MS2 predicts that C15 TaV$_{2}$ has a magnetic moment of 0.0 Bohr magnetons per atom.

revPBE+D3 gives BaMn$_{2}$As$_{2}$ (barium manganese arsenide) in I4/mmm, tetragonal (remark: in its own antiferromagnetic order) a magnetic moment of 0.0 Bohr magnetons per atom.

HSE06+D3 gives fcc calcium a magnetic moment of 0.0 Bohr magnetons per atom.

r2SCAN+D4 gives LaV2Al20 in Fd-3m a magnetic moment of 0.0 Bohr magnetons per atom.

AM05 gives CuFeSe$_{2}$ (copper iron selenide) in P$\bar{4}$2m, tetragonal (remark: in its own antiferromagnetic order) a magnetic moment of 0.0 Bohr magnetons per atom.

HSE06 predicts that RbFeMo$_{2}$O$_{8}$ (rubidium iron molybdate) in P$\bar{3}$m1, trigonal (remark: in its own antiferromagnetic order) has a magnetic moment of 0.0 Bohr magnetons per atom.

r2SCAN+D3 gives beta-FeB in Pnma (remark: in its own antiferromagnetic order) a magnetic moment of 0.0 Bohr magnetons per atom. Measurements on it find a saturation moment per atom of 0.549 μB (powder, magnetometry).